Within MACE-MPA-0 (machine-learned potential), AgBSi (P63/mmc, no. 194) (remark: doubtful: it relaxed to a cell whose proportions differ from the given one's by over 8%) is found to have a volume of 14.2 Å³ per atom.

Within DFT-PBE, NdCo10Si2 (neodymium cobalt silicide) (P4/nmm, no. 129) is found to have a volume of 12.3 Å³ per atom.

KLaZr2O6 (potassium lanthanum zirconium oxide) (Amm2, no. 38) was studied in DFT-r2SCAN, where its volume equals 14.2 Å³ per atom.

Within DFT-r2SCAN, LiAg2Ge (lithium silver germanide) (Fm-3m, no. 225) is found to have a volume of 16.2 Å³ per atom. Measurements on it find a volume of 15.82 Å³/atom (diffraction).

Within optB88-vdW, Na3PS4 (I-43m) (+1.5% uniaxial strain along [111]) is found to have a volume of 21.2 Å³ per atom. In the lab, unstrained Na3PS4 (P-421c) shows a volume of 21.44 Å³/atom (300 K, diffraction).

Within DFT-PBE, wurtzite Si0.5Ge0.5 is found to have a volume of 22.1 Å³ per atom.

Within rev-vdW-DF2, MnSTe (P-6m2) is found to have a volume of 19.3 Å³ per atom.

WMo6CrN8 (tungsten molybdenum chromium nitride) (Pm, no. 6) (+2% biaxial strain parallel to (001)) was studied in DFT (LDA), where its volume equals 9.8 Å³ per atom.

Within EAM (force field), CoPtNi6 (P4/mmm) is found to have a volume of 11.2 Å³ per atom.

Within DFT-PBE, τ-boride Ta2Co21B6 is found to have a volume of 10.0 Å³ per atom.

Within MACE-MPA-0 (machine-learned potential), WTaCSi (R3m) is found to have a volume of 13.4 Å³ per atom.

ZrGeO4 (I-4m2, no. 119) was studied in DFT-PBEsol, where its volume equals 12.4 Å³ per atom. As measured, ZrGeO4 (I41/a) has a volume of 10.41 Å³/atom (diffraction).

Within MACE-MPA-0 (machine-learned potential), ordered Sn0.125Si0.875 (P-43m, no. 215) (-0.5% biaxial strain parallel to (001)) is found to have a volume of 22.1 Å³ per atom.

hexagonal-diamond Ge (P63/mmc, no. 194) (-2.25% strain applied along the [11-20] axis) was studied in DFT-PBE, where its volume equals 23.6 Å³ per atom. In the lab, unstrained Ge (Fd-3m) shows a volume of 22.63 Å³/atom (298 K, diffraction).

Within DFT-PBEsol, Ir (under an applied pressure of 10 GPa) is found to have a volume of 13.7 Å³ per atom. In experiments on Ir (Fm-3m) at ambient pressure, the volume is 14.15 Å³/atom (diffraction).

Within MACE-MPA-0 (machine-learned potential), NbTi2Mo3N6 (niobium titanium molybdenum nitride) (P3m1, no. 156) (under an applied pressure of 2.5 GPa) is found to have a volume of 10.1 Å³ per atom.